First-principles data

Q: What does r²SCAN give for cubic MgPtNiAl (F-43m, No. 216)?
A: The volume is 13.7 A^3/atom.

Task: estimate the HSE06 result for monoclinic Mn2Ta2O7 (C2/m, No. 12) (remark: not the ground state).
Answer: volume 14.4 A^3/atom

Task: estimate the r²SCAN result for monoclinic IrRhP4 (Pc, No. 7).
Answer: volume 15.2 A^3/atom

Q: What does r²SCAN give for monoclinic Sn3Si3N8 (Cc, No. 9)?
A: The volume is 13.3 A^3/atom.

Q: What does PBEsol give for rhombohedral BaNi3 (R-3m, No. 166)?
A: The volume is 18.7 A^3/atom.

Q: What does r²SCAN give for orthorhombic V8AlGa3 (Immm, No. 71)?
A: The volume is 13.8 A^3/atom.

Q: What does PET-OMat-S (machine-learned potential) give for LaAu2ZnGa (I-4m2) (remark: doubtful: it relaxed to a cell whose proportions differ from the given one's by over 8%)?
A: The volume is 21.5 A^3/atom.

Q: What does r²SCAN give for tetragonal CoPd6Sb (P4/mmm, No. 123)?
A: The volume is 15.2 A^3/atom.

Q: What does r²SCAN give for monoclinic Rb2K2Ag2AsP (Pm, No. 6)?
A: The volume is 30.5 A^3/atom.

Q: What does PBEsol give for orthorhombic BaSrMgZnN (Pmmm, No. 47)?
A: The volume is 25.0 A^3/atom.

Q: What does r²SCAN give for tetragonal MgLa2Zn (P4/mmm, No. 123)?
A: The volume is 28.9 A^3/atom.

Task: estimate the r²SCAN result for tetragonal In4GaN5 (I4/m, No. 87).
Answer: volume 12.1 A^3/atom

Task: estimate the r²SCAN result for tetragonal Mn6SiGe (P4/mmm, No. 123) (remark: doubtful: the cells may be in different spin or electronic states, so their differences needn't come from the stated change).
Answer: volume 12.5 A^3/atom

Task: estimate the HSE06 result for orthorhombic SrMn2Si2 (Fmmm, No. 69).
Answer: volume 20.4 A^3/atom

Measurements on RbCuO2 (Cmcm) find a volume of 19.50 Å³/atom (diffraction).
Q: What does r²SCAN give for RbCuO2 (Cmcm)?
A: The volume is 19.4 A^3/atom.

As measured, MoTe2 (P63/mmc) has a volume of 24.96 Å³/atom (diffraction).
Task: estimate the r2SCAN+rVV10 result for hexagonal MoTe2 (P63mc, No. 186).
Answer: volume 26.1 A^3/atom